We ran hybrid DFT (HSE06) on a sheet of CoCl2 and found that its VBM depth below vacuum is 7.75 eV.

We ran DFT (r2SCAN) on hexagonal ordered Si0.5Sn0.5 (P-6m2) and found that its elastic modulus C33 is 148.2 GPa, its elastic modulus C44 is 31.40 GPa, its ν_H is 0.231, its Vickers hardness (empirical model) is 6.251 GPa, its isotropic aggregate V_P is 5.136 km/s and its transverse acoustic velocity v_T in polycrystalline form is 3.037 km/s.

When TaNb3N4 (Pm) (+1% uniaxial strain along [010]) is calculated with DFT-LDA, the N(E) within ~0.2 eV of E_F is 0.297 states/eV per atom.

When orthorhombic TiTaN (Cmmm) is calculated with DFT (PBE), the average volume per atom is 13.0 Å³ per atom.

When L12 PtNi3 (Pm-3m) is calculated with revPBE, the N(E) within ~0.2 eV of E_F is 1.634 states/eV per atom, the average Fermi velocity is 2.538 10⁵ m/s, the spin polarization around the Fermi energy is -71.88 % and the max. atomic spin moment m_s is 0.779 Bohr magnetons.

We ran DFT (PBEsol) on orthorhombic titania (Pnma) (+4.5% biaxial strain in the (010) plane, other dimensions held) and found that its E_strain is 48.12 meV/atom and its average of the two in-plane principal stresses (tension taken as positive) is 10.16 GPa.

When a sheet of WSSe (+0.5% biaxial strain in its plane) is calculated with DFT (PBE), the VBM depth below vacuum is 5.38 eV.

When rhombohedral La2NP (R-3m) (+1% biaxial strain in the (0001) plane) is calculated with PW91 (remark: doubtful), the N(E) within ~0.2 eV of E_F is 0.105 states/eV per atom.

We ran RPBE+SOC on a sheet of TaSnTe4 (+3% biaxial strain in its plane) and found that its N(E) within ~0.2 eV of E_F is 0.371 states/eV per atom.

When zinc-blende indium(III) antimonide is calculated with DFT (PBEsol), the average volume per atom is 34.7 Å³ per atom. Measurements on it find a volume of 34.12 Å³/atom (diffraction).

We ran DFT (PBE) on rhombohedral Li2Ca4AgCd (R-3m) and found that its average volume per atom is 27.9 Å³ per atom.

We ran DFT (r2SCAN) on cubic silicon nitride (+1.6% biaxial strain in the (110) plane) and found that its m_e* is 0.38 m_e. Measurements on Si3N4 (amorphous) find an electron mass of 0.5 m_e (film, approximate value).